First-principles data

crystal	space group	case	theory	remark	result	expt.
SrYBS4	P21/m	-	DFT-r2SCAN	-	theoretical largest gap near E_F 2.103 eV; theoretical highest occupied to lowest unoccupied eigenvalue gap 2.103 eV	-
Be5Zn5S8Te2	Cm	Cu-on-Zn substitution (site 3 of 5), 1/10 substitution	DFT-PBEsol	-	theoretical largest gap near E_F 1.026 eV; theoretical highest occupied to lowest unoccupied eigenvalue gap 0.000 eV	-
SrZnO2 (strontium zinc oxide)	Pna21	H-on-O substitution (site 1 of 2), 1/16 substitution	GAM	doubtful: the cells may differ in a second way, such as a distortion that only some of them made, so their differences needn't come from the stated change	theoretical largest gap near E_F 2.207 eV	SrZnO2 (Pnma): band gap 3.95 eV (nanostructure, optical absorption edge)
wolframite-type GaTaO4	P2/c	S substituting for O (next to 1 Ga and 2 Ta), 12.5% S	DFT-HSE06	-	theoretical largest gap near E_F 3.040 eV; theoretical highest occupied to lowest unoccupied eigenvalue gap 3.040 eV	undoped GaTaO4 (P2/c): band gap 4.61 eV (powder, diffuse reflectance)
AgHg2BS4	Pmn21	Tl-on-Hg substitution, 1/8 substitution	DFT-HSE06	-	theoretical largest gap near E_F 0.553 eV; theoretical highest occupied to lowest unoccupied eigenvalue gap 0.171 eV; net spin magnetization integrated over the cell 1 Bohr magnetons; largest single-site spin moment (m_max) 0.197 Bohr magnetons	-
Ba2CN2Br2	C2/m	neutral Br self-interstitial, supercell size: 28 atoms	vdW-DF	-	theoretical largest gap near E_F 4.226 eV; theoretical highest occupied to lowest unoccupied eigenvalue gap 0.000 eV	-
Cr3GaHfSe8	R3m	-	TPSSh	-	theoretical largest gap near E_F 0.485 eV; theoretical highest occupied to lowest unoccupied eigenvalue gap 0.485 eV; largest single-site spin moment (m_max) 3.077 Bohr magnetons	-
B20 RuGe	P213	Mn-on-Ru substitution, 1/16 substitution	DFT-HSE06	-	theoretical largest gap near E_F 0.422 eV; theoretical highest occupied to lowest unoccupied eigenvalue gap 0.422 eV; net spin magnetization integrated over the cell 5 Bohr magnetons; largest single-site spin moment (m_max) 4.105 Bohr magnetons	undoped RuGe (B20 cubic, P213): band gap 0.15 eV (ceramic, electrical resistivity)